Simulation summary

At the PBEsol+DMFT level, Ti$_\text{Cr}$ (site 2 of 5) in Cr$_5$Nb$_3$N$_4$ (space group P4mm) (1 in every 20 substituted) shows a largest long-lived d-shell local moment in the paramagnetic state of 2.543 Bohr magnetons and a largest instantaneous d-shell magnetic moment of 2.986 Bohr magnetons. According to r2SCAN meta-GGA, Ir$_4$Y$_2$GeSi$_3$ (space group P-4m2) has a cell length a of 4.138 angstrom and a lattice constant c of 9.830 angstrom. According to HSE06 hybrid DFT, Ca$_2$Sr$_2$Si$_3$GeN$_4$ (space group Pm) has a density of states within about 0.4 eV of the Fermi energy of 0.160 states/eV per atom. At the HSE06 hybrid DFT level, a (1 0 0)-oriented Bi$_2$Se$_2$Te surface (space group Immm) (10.6-Å-thick slab) shows a calculated energy gap of 0.83 eV. Measurements on bulk Bi2Se2Te (alloy, R-3m) find a band gap of 0.25 eV (ARPES at 10-80 K).